Calculated properties

With HSE06, we obtain for ZrSnCl<sub>6</sub> (space group R-3) a computed maximum bandgap in the neighbourhood of the Fermi energy of 3.160 eV and a computed energy separation between the highest filled and lowest empty states of 3.160 eV. Calculations on a neutral S-on-Te antisite in HgZn2S2Te (space group P3m1) (24-atom cell) with HISS yield a computed maximum bandgap in the neighbourhood of the Fermi energy of 1.315 eV and a computed energy separation between the highest filled and lowest empty states of 1.315 eV. With DD-RSH-CAM, we obtain for a Cu_{Ni} center in barium nickelate (space group #186) (1/6 substitution) (remark: doubtful) a computed maximum bandgap in the neighbourhood of the Fermi energy of 1.023 eV. Calculations on ZnCaSbH (space group P3m1) with r2SCAN yield a computed maximum bandgap in the neighbourhood of the Fermi energy of 1.346 eV and a computed energy separation between the highest filled and lowest empty states of 1.346 eV. Calculations on neutral Li in an interstitial position in TeBr<sub>4</sub> (space group P-1) (cell size N<sub>atoms</sub> = 30) with PBEsol+D3(BJ) yield a computed maximum bandgap in the neighbourhood of the Fermi energy of 1.237 eV and a computed energy separation between the highest filled and lowest empty states of 0.277 eV. Calculations on Bi<sub>3</sub>SbSTe<sub>5</sub> (space group Cm) with HISS yield a computed maximum bandgap in the neighbourhood of the Fermi energy of 0.741 eV and a computed energy separation between the highest filled and lowest empty states of 0.741 eV. With RS-DDH, we obtain for neutral Sb on the Sc site in Zn<sub>2</sub>ScSbO<sub>6</sub> (space group R3) (cell size N<sub>atoms</sub> = 40) a computed maximum bandgap in the neighbourhood of the Fermi energy of 3.338 eV and a computed energy separation between the highest filled and lowest empty states of 3.338 eV. With HSE06, we obtain for LuH<sub>2</sub>O<sub>2</sub>Cl (space group P2<sub>1</sub>/m) a computed maximum bandgap in the neighbourhood of the Fermi energy of 6.408 eV and a computed energy separation between the highest filled and lowest empty states of 6.408 eV. Calculations on a Sb substitutional on Bi in eulytite (Bi<sub>4</sub>Si<sub>3</sub>O<sub>12</sub>) (1-in-8 replacement) with HSE06 yield a computed maximum bandgap in the neighbourhood of the Fermi energy of 5.200 eV and a computed energy separation between the highest filled and lowest empty states of 5.200 eV. When undoped Bi4Si3O12 (I-43d) is measured, the optical gap is 4.35 eV (single crystal, transmission cut-off wavelength). With evGW@r2SCAN, we obtain for In<sub>2</sub>MgGeO<sub>6</sub> (space group R3) a computed maximum bandgap in the neighbourhood of the Fermi energy of 4.197 eV and a computed energy separation between the highest filled and lowest empty states of 4.197 eV. Calculations on an Ir substitutional on W in scheelite-type WBaO<sub>4</sub> (space group I4<sub>1</sub>/a) (1-in-4 replacement) with HSE06 (remark: doubtful) yield a computed maximum bandgap in the neighbourhood of the Fermi energy of 1.835 eV. Calculations on a Cl substitutional on O in CoCsC<sub>4</sub>O<sub>4</sub> (space group I-4) (1-in-16 replacement) with HSE06 yield a computed maximum bandgap in the neighbourhood of the Fermi energy of 2.350 eV, a computed energy separation between the highest filled and lowest empty states of 2.350 eV, a total spin magnetic moment of the cell of 1 μB and a maximum local spin moment of 0.414 μB. Calculations on Rh substituting for Si (site 2 of 2) in 4H-SiC (space group P63mc) (1 in 16) with PBE0 (remark: doubtful) yield a computed maximum bandgap in the neighbourhood of the Fermi energy of 1.129 eV, a total spin magnetic moment of the cell of 0.500 μB and a maximum local spin moment of 0.243 μB. Experiment gives undoped SiC (4H, P63mc) a band gap of 3.27 eV (298 K). With HISS, we obtain for neutral In on the Al site (site 2 of 2) in ordered In<sub>0.625</sub>Al<sub>0.375</sub>N (space group Pm) (cell size N<sub>atoms</sub> = 32) a computed maximum bandgap in the neighbourhood of the Fermi energy of 2.573 eV and a computed energy separation between the highest filled and lowest empty states of 2.573 eV. Calculations on a sheet of PtS<sub>2</sub> with HSE12 yield a computed maximum bandgap in the neighbourhood of the Fermi energy of 3.072 eV and a computed energy separation between the highest filled and lowest empty states of 3.072 eV. With evGW@r2SCAN, we obtain for a neutral Te interstitial in Cd6SSe2Te3 (space group Pmm2) (24-atom cell) a computed maximum bandgap in the neighbourhood of the Fermi energy of 1.286 eV and a computed energy separation between the highest filled and lowest empty states of 1.286 eV. With HSE06, we obtain for a neutral O interstitial in In3Al3P4Sb2 (space group P1) (24-atom cell) a computed maximum bandgap in the neighbourhood of the Fermi energy of 0.813 eV and a computed energy separation between the highest filled and lowest empty states of 0.813 eV. With HSE06, we obtain for a Ga substitutional on Cd (site 1 of 3) in ordered Cd<sub>0.75</sub>Hg<sub>0.25</sub>Se (space group Pm) (1-in-12 replacement) a computed maximum bandgap in the neighbourhood of the Fermi energy of 0.866 eV and a computed energy separation between the highest filled and lowest empty states of 0.000 eV. Calculations on BaCuPS4 (space group I-4) with HISS yield a computed maximum bandgap in the neighbourhood of the Fermi energy of 3.696 eV and a computed energy separation between the highest filled and lowest empty states of 3.696 eV. With r2SCAN, we obtain for a neutral Zn-site vacancy (site 5 of 7) in ordered Mg<sub>0.125</sub>Zn<sub>0.875</sub>S<sub>0.625</sub>Se<sub>0.375</sub> (space group Cm) (cell size N<sub>atoms</sub> = 32) a computed maximum bandgap in the neighbourhood of the Fermi energy of 2.450 eV and a computed energy separation between the highest filled and lowest empty states of 0.000 eV. With r2SCAN0, we obtain for a Ba substitutional on Sr (site 2 of 2) in AuSr<sub>8</sub>As<sub>5</sub> (space group I-4) (1-in-16 replacement) a computed maximum bandgap in the neighbourhood of the Fermi energy of 2.262 eV and a computed energy separation between the highest filled and lowest empty states of 2.262 eV. Calculations on Pb<sub>5</sub>Mg<sub>3</sub>S<sub>7</sub>Se (space group Cm) with HSE03 yield a computed maximum bandgap in the neighbourhood of the Fermi energy of 0.331 eV and a computed energy separation between the highest filled and lowest empty states of 0.331 eV. Calculations on a Pt substitutional on P in chalcopyrite-type CuPN<sub>2</sub> (10% Pt substitution) with HISS (remark: doubtful: the cell isn't fully relaxed) yield a computed maximum bandgap in the neighbourhood of the Fermi energy of 1.952 eV, a computed energy separation between the highest filled and lowest empty states of 1.344 eV, a total spin magnetic moment of the cell of 1 μB and a maximum local spin moment of 0.553 μB. Calculations on a neutral Ca-site vacancy in Al<sub>2</sub>CaS<sub>2</sub>Se<sub>2</sub> (space group Cccm) (cell size N<sub>atoms</sub> = 56) with DD-PBE0 yield a computed maximum bandgap in the neighbourhood of the Fermi energy of 3.837 eV and a maximum local spin moment of 0.100 μB. With PBEsol0, we obtain for a neutral O interstitial in In2GaN3 (space group Cc) (36-atom cell) a computed maximum bandgap in the neighbourhood of the Fermi energy of 2.021 eV and a computed energy separation between the highest filled and lowest empty states of 2.021 eV. With PBEsol, we obtain for TaLaBa<sub>2</sub>O<sub>6</sub> (space group R-3) a computed maximum bandgap in the neighbourhood of the Fermi energy of 3.684 eV and a computed energy separation between the highest filled and lowest empty states of 3.684 eV. With HSE06, we obtain for a P substitutional on S (3-fold site) in ZrCu<sub>2</sub>Tl<sub>2</sub>S<sub>4</sub> (space group P-1) (1-in-12 replacement) (remark: doubtful: a missing or small moment may come from starting with too little spin, or none) a computed maximum bandgap in the neighbourhood of the Fermi energy of 1.026 eV and a computed energy separation between the highest filled and lowest empty states of 0.000 eV. Calculations on Sb substituting for As in Fr3Cu3As2 (space group R-3m) (1 in 8) with HSE06 yield a computed maximum bandgap in the neighbourhood of the Fermi energy of 1.665 eV and a computed energy separation between the highest filled and lowest empty states of 1.665 eV. Calculations on GdCsS<sub>2</sub> (space group R-3m) with r2SCAN yield a computed maximum bandgap in the neighbourhood of the Fermi energy of 2.178 eV and a computed energy separation between the highest filled and lowest empty states of 2.178 eV. With r2SCAN+rVV10, we obtain for a Tl substitutional on Cd (next to 4 Se) in ordered Cd<sub>0.5</sub>Zn<sub>0.5</sub>Se<sub>0.75</sub>Te<sub>0.25</sub> (space group Pm) (12.5% Tl substitution) a computed maximum bandgap in the neighbourhood of the Fermi energy of 0.449 eV and a computed energy separation between the highest filled and lowest empty states of 0.000 eV. Calculations on a neutral Ga-site vacancy in GaLaSe<sub>2</sub> (space group Pmn2<sub>1</sub>) (cell size N<sub>atoms</sub> = 32) with r2SCAN+D3(BJ) yield a computed maximum bandgap in the neighbourhood of the Fermi energy of 1.737 eV and a computed energy separation between the highest filled and lowest empty states of 0.000 eV. Calculations on neutral O in an interstitial position in Sc<sub>2</sub>GeSb<sub>2</sub>Te<sub>7</sub> (space group P-3m1) (cell size N<sub>atoms</sub> = 36) with LDA yield a computed maximum bandgap in the neighbourhood of the Fermi energy of 0.258 eV and a computed energy separation between the highest filled and lowest empty states of 0.258 eV.